Computed values

Crystal, Space group, System, Method, Result, observed
YPSe4, "P-1, No. 2", 0.5 GPa, rVV10, softest optical mode frequency at q = 0 (negative if unstable) 51.51 cm-1, -
Co-Pt-Ni compound CoPt5Ni2, "I4/mmm, No. 139", -, DFT-LDA, "near-Fermi-level density of states (DOS, window half-width ≈ 0.4 eV) 1.461 states/eV per atom; spin polarization near EF -41.30 %; largest local magnetic moment (spin contribution) 1.974 Bohr magnetons", -
Cd3BeTeS3, "R3m, No. 160", -, PBEsol+D3, isotropic shear modulus μ (Hill approximation) 21.31 GPa; Hill-averaged Young's modulus 57.71 GPa; elastic stiffness constant C11 94.62 GPa; elastic stiffness constant C12 46.77 GPa; elastic stiffness constant C13 50.04 GPa, -
rock-salt ScS, -, "ε_[001] = -1.5%, uniaxial", DFT (PBEsol), atomic volume 16.8 Å^3/atom, unstrained ScS (Fm-3m): volume 17.23 Å³/atom (diffraction)
InB4PSb4, I-4, -, PBEsol+D3(BJ), calculated bandgap 0.79 eV, -
SnHfO3, Pm-3m, -, MS0, CBM effective mass 0.25 m_e, -
MgCd2HgS4 (magnesium cadmium mercury sulfide), "I-42m, No. 121", -, DFT (PBEsol), CBM effective mass 0.14 m_e, -
Cu2CdPbSe2Te2, Fmm2, at 2 GPa, r2SCAN meta-GGA, softest optical mode frequency at q = 0 (negative if unstable) 40.01 cm-1, -
VSr3PO8, "R3m, No. 160", 2.5 GPa, vdW-DF-cx, calculated bandgap 3.75 eV, -
AlP (aluminum phosphide), "P42/mnm, No. 136", -, r2SCAN meta-GGA, calculated direct band gap 2.208 eV, AlP (F-43m): smallest direct gap 3.62 eV
TaGe2 (tantalum germanide), "I4/mmm, No. 139", -, DFT (PBEsol), "near-Fermi-level density of states (DOS, window half-width ≈ 0.2 eV) 0.273 states/eV per atom; avg. Fermi velocity vF 7.889 10⁵ m/s; unscreened plasma energy averaged over polarisation directions 5.677 eV; unscreened plasma energy in the basal plane 6.094 eV; free-carrier plasma energy in the c direction 4.734 eV; ⟨ρλ⟩ (orientational average) 13.61 10⁻¹⁶ Ω m²", -
SeO2, "Pmc21, No. 26", -, r²SCAN+D3(BJ), softest optical mode frequency at q = 0 (negative if unstable) 45.88 cm-1, -
Mg2CdZn2O5 (magnesium cadmium zinc oxide), "I-4m2, No. 119", -, HSE06 hybrid DFT, CBM effective mass 0.30 m_e, -
Fe2Al, P-3m1, -, DFT (PBEsol), "near-Fermi-level density of states (DOS, window half-width ≈ 0.4 eV) 0.616 states/eV per atom; spin polarization near EF -8.84 %; largest local magnetic moment (spin contribution) 2.139 Bohr magnetons", -
AuBiS2 (gold bismuth sulfide), "R-3m, No. 166", -, HSE06 hybrid DFT, calculated direct band gap 2.319 eV, -
Li-Nb-Pt-Hg compound LiNbPtHg, "F-43m, No. 216", -, DFT-LDA, formation energy per atom -0.44 eV atom⁻¹, -
Mg3NiO4 (magnesium nickel oxide), "Pm-3m, No. 221", "+3% [110] uniaxial strain, lateral dimensions fixed", MACE-MPA-0+D3(BJ) (machine-learned potential), highest Γ-point phonon frequency of the simulation cell 521.2 cm-1; energy relative to the unstrained structure 7.774 meV/atom; uniaxial tensile stress (negative in compression) 8.656 GPa, -
chalcopyrite MgSiN2, -, -, HISS, atomic volume 10.4 Å^3/atom, -
Ru-Cu-Zn compound RuCuZn2, "P4/mmm, No. 123", -, MACE-MPA-0 (machine-learned potential), atomic volume 13.4 Å^3/atom, -
scheelite-type WCaO4, -, -, r2SCAN meta-GGA, atomic volume 13.1 Å^3/atom, "volume 13.04 Å³/atom (298 K, diffraction)"
Ti-W-Ru compound Ti3WRu2, "P4/mmm, No. 123", -, vdW-DF3-opt2, atomic volume 14.8 Å^3/atom, -
rutile GeO2, -, "ε_[001] = +1.6%, uniaxial", DFT-LDA, atomic volume 9.4 Å^3/atom, unstrained GeO2 (P42/mnm): volume 9.22 Å³/atom (diffraction)
Nb-Fe compound Nb5Fe, "P4/mmm, No. 123", -, r2SCAN meta-GGA, "near-Fermi-level density of states (DOS, window half-width ≈ 0.2 eV) 1.014 states/eV per atom; spin polarization near EF 9.56 %; largest local magnetic moment (spin contribution) 2.100 Bohr magnetons", -
Ca2ZrTiN4 (calcium zirconium titanium nitride), "P2/m, No. 10", 4 GPa, HSE06 hybrid DFT, lattice parameter a 5.514 Å; b-axis length 3.194 Å; c lattice constant 5.780 Å; density 4.734 g/cm³; mean nearest-neighbour distance 2.217 Å; average nearest-neighbor distance at the 6-coordinate Ti site 2.141 Å, -